Simulation summary

Task: estimate the PBE result for lithium beryllium lead germanide (LiBe2PbGe) [P4/nmm].
Answer: lattice constant a 3.916 Å, lattice constant c 11.12 Å, density 5.936 g/cm³, mean distance to the nearest neighbour 2.563 Å and shortest distance between two atoms 2.404 Å

Task: estimate the PBE result for Al substituting for Sn in SnGe2 [P-3m1] (1 in 8).
Answer: lattice constant a 4.229 Å, lattice constant c 10.61 Å, mean distance from the doped site to its 4 nearest neighbours 2.601 Å and change in volume per atom -2.409 %

Task: estimate the PBEsol result for TiRuNiGa intermetallic [P4mm].
Answer: lattice constant a 3.062 Å, lattice constant c 5.630 Å, density 8.724 g/cm³, mean distance to the nearest neighbour 2.551 Å and shortest distance between two atoms 2.532 Å

Q: What does PBE give for LiMg2Pt intermetallic [R-3m] (under +2% of biaxial strain in the (111) plane)?
A: The lattice constant a is 4.633 Å and the lattice constant c is 11.04 Å.

Q: What does PBEsol give for N substituting for C (site 2 of 3) in 6H-SiC [P63mc] (4.17% N)?
A: The lattice constant a is 3.082 Å, the lattice constant c is 15.10 Å, the mean distance from the doped site to its 4 nearest neighbours is 1.918 Å and the change in volume per atom is -0.453 %.

Experimentally, FeSe2 (Pnnm) has a = 4.789, b = 5.777, c = 3.579 Å (148 K, diffraction, on the paper's own axes) and a density of 7.134 g/cm³ (300 K).
Task: estimate the r2SCAN result for marcasite-type FeSe2 [Pnnm].
Answer: lattice constant a 4.782 Å, lattice constant b 5.759 Å, lattice constant c 3.583 Å, density 7.195 g/cm³, mean distance to the nearest neighbour 2.361 Å and shortest distance between two atoms 2.361 Å

Q: What does PBE give for the point defect Pb_Ga (site 2 of 2) in indium gallium aluminum nitride (InGa2Al3N6) [P1] (1 in 4)?
A: The lattice constant a is 3.268 Å, the lattice constant b is 5.344 Å, the lattice constant c is 8.703 Å, the mean distance from the doped site to its 4 nearest neighbours is 2.227 Å and the change in volume per atom is 5.208 %.

Q: What does r2SCAN give for Hf substituting for Ta in TaAl3 [Cmmm] (1 in 9)?
A: The lattice constant a is 5.467 Å, the lattice constant b is 8.347 Å, the lattice constant c is 2.856 Å, the mean distance from the doped site to its 12 nearest neighbours is 2.880 Å and the change in volume per atom is 0.850 %.

Task: estimate the PBEsol result for the point defect Sn_Al (site 2 of 2) in indium gallium aluminum nitride (InGa3Al2N6) [P3m1] (1 in 6).
Answer: lattice constant a 3.230 Å, lattice constant c 15.93 Å, mean distance from the doped site to its 4 nearest neighbours 2.094 Å and change in volume per atom 2.413 %

Task: estimate the LDA result for the point defect Zn_Ga (next to 1 As and 3 Sb) in InGa2SbAs2 [P3m1] (1 in 8).
Answer: lattice constant a 4.149 Å, lattice constant c 10.32 Å, mean distance from the doped site to its 4 nearest neighbours 2.506 Å and change in volume per atom -0.744 %

Task: estimate the PBEsol result for Ga substituting for Si (site 2 of 3) in Pt4GeSi3 [Pm] (1 in 12).
Answer: lattice constant a 5.646 Å, lattice constant b 3.607 Å, lattice constant c 5.996 Å, mean distance from the doped site to its 8 nearest neighbours 2.674 Å and change in volume per atom 0.273 %

Task: estimate the r2SCAN result for Zn substituting for B in calcite-type AlBO3 [R-3c] (1 in 8).
Answer: lattice constant a 4.529 Å, lattice constant c 13.75 Å, mean distance from the doped site to its 3 nearest neighbours 1.771 Å and change in volume per atom 2.886 %